First-principles data

Calculations on MgVO3 in Cmcm (-0.8% biaxial strain in the (100) plane) with PBEsol+U yield a largest spin moment on one atom of 1.034 μB.

With HSE06, we obtain for the silver chromium nickel sulfide AgCr<sub>4</sub>NiS<sub>8</sub> in F-43m, No. 216 (lattice parameters set to AgCr<sub>4</sub>NiSe<sub>8</sub> values) (remark: doubtful) a largest spin moment on one atom of 3.118 μB.

Calculations on MoCs<sub>2</sub>OI<sub>5</sub> in I4mm, No. 107 with PBEsol+U (remark: not the ground state) yield a largest spin moment on one atom of 1.003 μB.

Calculations on FeInNAs in R3m, No. 160 with HSE12s yield a largest spin moment on one atom of 3.823 μB.

With rVV10, we obtain for O in P4<sub>2</sub>/mnm, No. 136 (pressure: 4.5 GPa) a largest spin moment on one atom of 0.810 μB.

Calculations on MgNiO2 in Pmmm (-4.5% uniaxial strain along [001]) with PBEsol+U yield a largest spin moment on one atom of 1.704 μB.

With vdW-DF2, we obtain for Fe<sub>2</sub>LiIO<sub>6</sub> in R3, No. 146 a largest spin moment on one atom of 3.646 μB.

With LDA, we obtain for ZnMn<sub>3</sub>S<sub>2</sub>Te<sub>2</sub> in R3m, No. 160 (lattice parameters set to Cd<sub>3</sub>ZnS<sub>2</sub>Te<sub>2</sub> values) a largest spin moment on one atom of 4.868 μB.

Calculations on γ-Ni<sub>2</sub>SiO<sub>4</sub> with LDA yield a largest spin moment on one atom of 1.559 μB. When Ni2SiO4 (Pnma) is measured, the ordered moment is 2.08 μB (for Ni, 2 K, neutron powder diffraction).

Calculations on ZrMoSe2Te2 in P2/m with M06-SX yield a largest spin moment on one atom of 1.618 μB.

Calculations on MnTe in Cmc21 with HSE06 yield a largest spin moment on one atom of 4.617 μB. Experimentally, MnTe (NiAs type, P63/mmc) has an ordered moment of 5 μB (for Mn).

Calculations on the chromium copper selenide CrCuSe<sub>4</sub> in P2/m, No. 10 (lattice parameters set to CrAuSe<sub>4</sub> values) with HSE06 yield a largest spin moment on one atom of 3.162 μB.

Calculations on TiCrSi<sub>3</sub>C<sub>5</sub> in P3m1, No. 156 ((0001)-plane biaxial strain: -0.5%) with r²SCANh yield a largest spin moment on one atom of 2.048 μB, an energy relative to the unstrained cell of 0.845 meV/atom and a mean in-plane stress, positive in tension of -2.450 GPa.

Calculations on Ba3CoO6 in C2/m with PBEsol (remark: doubtful: two programs disagree under PBEsol) yield a largest spin moment on one atom of 1.566 μB.

With LDA+U, we obtain for Mn<sub>2</sub>Sr<sub>2</sub>OTe<sub>2</sub>F<sub>2</sub> in I4/mmm, No. 139 (under uniaxial strain of -1% in the [110] direction) a largest spin moment on one atom of 4.475 μB.

Calculations on the copper silver cobalt bromide CuAgCoBr<sub>4</sub> in I-4, No. 82 (under uniaxial strain of -1.5% in the [110] direction) with LDA+U yield a largest spin moment on one atom of 2.625 μB.

Calculations on CrSiTe<sub>3</sub> in R-3, No. 148 (under uniaxial strain of +2.4% in the [1-100] direction) with HISS yield a largest spin moment on one atom of 3.540 μB. In the lab, unstrained CrSiTe3 (layered rhombohedral, R-3) shows an ordered moment of 2.86 μB (single crystal, for Cr, 2 K, dc magnetization).

Calculations on M'-TaGdO<sub>4</sub> (strained +4.5% in shear between [010] and [100]) with r2SCAN yield a largest spin moment on one atom of 6.928 μB, an energy relative to the unstrained cell of 5.801 meV/atom and a shear stress of 3.255 GPa.

Calculations on intermetallic CoPt<sub>7</sub> in Fm-3m, No. 225 with PBEsol+SOC yield a largest spin moment on one atom of 2.036 μB and a largest orbital moment on one atom, in size of 0.055 μB.

Calculations on TiTaO4 in I41md with HSE06 yield a largest spin moment on one atom of 0.748 μB.

Calculations on FeYB<sub>2</sub>O<sub>6</sub> in R-3, No. 148 with PBEsol (remark: not the ground state) yield a largest spin moment on one atom of 3.982 μB.

With HSE06, we obtain for RuFrCl<sub>4</sub>F<sub>2</sub> in P-1, No. 2 (remark: not the ground state) a largest spin moment on one atom of 2.172 μB.

With SCAN, we obtain for the manganese oxide MnO in P6<sub>3</sub>mc, No. 186 (lattice parameters set to CdO values) a largest spin moment on one atom of 4.557 μB. In the lab, unstrained MnO (Fm-3m) shows an ordered moment of 5 μB (for Mn, neutron diffraction).

With r²SCAN+rVV10, we obtain for Sr2Mn2OSe2F2 in I4/mmm a largest spin moment on one atom of 4.118 μB.

With r²SCANh, we obtain for the silver manganese tin sulfide Ag<sub>2</sub>MnSnS<sub>4</sub> in I-42m, No. 121 a largest spin moment on one atom of 4.457 μB.

With SCAN, we obtain for the manganese zinc cobalt selenide MnZn<sub>2</sub>CoSe<sub>4</sub> in P-42m, No. 111 (under uniaxial strain of +0.75% in the [001] direction) a largest spin moment on one atom of 4.270 μB.

With HISS, we obtain for B2 CoSc a largest spin moment on one atom of 1.570 μB.

Calculations on the lithium uranium oxide Li<sub>3</sub>UO<sub>4</sub> in I4/mmm, No. 139 (under uniaxial strain of +1% in the [100] direction) with r2SCAN yield a largest spin moment on one atom of 0.822 μB, an energy relative to the unstrained cell of 0.644 meV/atom and a uniaxial stress, positive in tension of 1.950 GPa.

With PBEsol+SOC, we obtain for Mn5HgS2Te4 in P3m1 (remark: not the ground state) a largest spin moment on one atom of 4.419 μB and a largest orbital moment on one atom, in size of 0.030 μB.

Calculations on SrVF6 in R-3m (+1% biaxial strain in the (11-20) plane) with HSE06 yield a largest spin moment on one atom of 0.828 μB, an energy relative to the unstrained cell of -1.386 meV/atom and a mean in-plane stress, positive in tension of -0.177 GPa.

With LDA, we obtain for Ca2LaRuO6 in P-1 (remark: not the ground state) a largest spin moment on one atom of 1.910 μB.

With r2SCAN, we obtain for the zinc manganese oxide ZnMnO<sub>3</sub> in R-3, No. 148 a largest spin moment on one atom of 2.654 μB.